First-principles data

HfWC2 (P4/mmm, no. 123), in the unit cell of HfTaC2
functional: GGA-PBEsol
bulk modulus: 270 GPa

ordered In0.125Ga0.625Sc0.25N (P-42m, no. 111)
functional: GGA-PBEsol
bulk modulus: 167 GPa

CdZnSSe (Pmm2)
functional: MACE-MPA-0 (machine-learned potential)
bulk modulus: 52 GPa

CdCl2 (R-3m, no. 166)
functional: rev-vdW-DF2
bulk modulus: 22 GPa

Hf3Si3N8 (P-6)
functional: PET-OMat-S+D3(BJ) (machine-learned potential)
bulk modulus: 143 GPa

Hg3SSeTe (Imm2, no. 44)
functional: PET-OMAD-S (machine-learned potential)
bulk modulus: 48 GPa

EuPdCdHg (F-43m, no. 216)
functional: MACE-MPA-0 (machine-learned potential)
bulk modulus: 46 GPa

ordered Mg0.5Zn0.5Te (P4/mmm, no. 123)
functional: SevenNet-0 (machine-learned potential)
bulk modulus: 59 GPa

LiAg7 (Fm-3m, no. 225)
functional: GGA-PBEsol
bulk modulus: 102 GPa

Fe (Fm-3m, no. 225)
functional: GGA-PBE
remark: doubtful
bulk modulus: 284 GPa
measured: Fe (bcc, Im-3m): bulk modulus 160 GPa

YP (Fm-3m, no. 225)
functional: GGA-PBEsol
bulk modulus: 92 GPa

SnSi5 (P3m1)
functional: LDA
bulk modulus: 83 GPa

CuAu-ordered GaP0.5As0.5
functional: LDA
bulk modulus: 81 GPa

GeHf2N4 (I-42d)
functional: PET-MAD-S 1.6 (machine-learned potential)
bulk modulus: 180 GPa

YSc2N3 (P-3m1, no. 164)
functional: GGA-PBE
bulk modulus: 181 GPa

KMgYN2 (P-4m2, no. 115)
functional: LDA
bulk modulus: 44 GPa

CoNi4Pd5 (P-6m2, no. 187)
functional: PET-OMat-S (machine-learned potential)
bulk modulus: 177 GPa

CaCdAsBr (P-6m2)
functional: GGA-PBEsol
bulk modulus: 39 GPa

InCuSnBi (P3m1)
functional: PET-OMat-S (machine-learned potential)
bulk modulus: 39 GPa

zinc-blende Si0.5Ge0.5 (F-43m, no. 216)
functional: GGA-PBE
bulk modulus: 75 GPa

BaSrPb2O6 (Cmmm)
functional: SevenNet-0 (machine-learned potential)
bulk modulus: 101 GPa

MgCdHgSe3 (P3m1, no. 156)
functional: r²SCAN
bulk modulus: 50 GPa

TiPd2Hg (Fm-3m, no. 225)
functional: GGA-PBEsol
bulk modulus: 169 GPa

Sr2ZrVO6 (P4/mmm)
functional: PET-OMat-S (machine-learned potential)
bulk modulus: 155 GPa

B4NP3 (Pmm2, no. 25)
functional: GFN1-xTB (tight binding)
bulk modulus: 189 GPa

YTaO4 (P21)
functional: MACE-MPA-0 (machine-learned potential)
bulk modulus: 157 GPa

L12 FePd3 (Pm-3m, no. 221)
functional: PET-OMat-S (machine-learned potential)
bulk modulus: 145 GPa
measured: bulk modulus 188 GPa (atomically ordered cubic (Cu3Au type), single crystal, high-pressure single-crystal neutron diffraction)

hexagonal diamond Si (P63/mmc)
functional: Tersoff (force field)
bulk modulus: 98 GPa
measured: Si (Fd-3m): bulk modulus 98.8 GPa (isothermal)

TaGe (P63/mmc)
functional: MACE-MPA-0 (machine-learned potential)
bulk modulus: 115 GPa

Ge3Si3N8 (R-3m)
functional: PET-OMat-S (machine-learned potential)
bulk modulus: 257 GPa

InB3O6 (C2)
functional: MACE-MPA-0 (machine-learned potential)
bulk modulus: 86 GPa

BaTe3 (P-42_1m, no. 113)
functional: GGA-PBE
bulk modulus: 24 GPa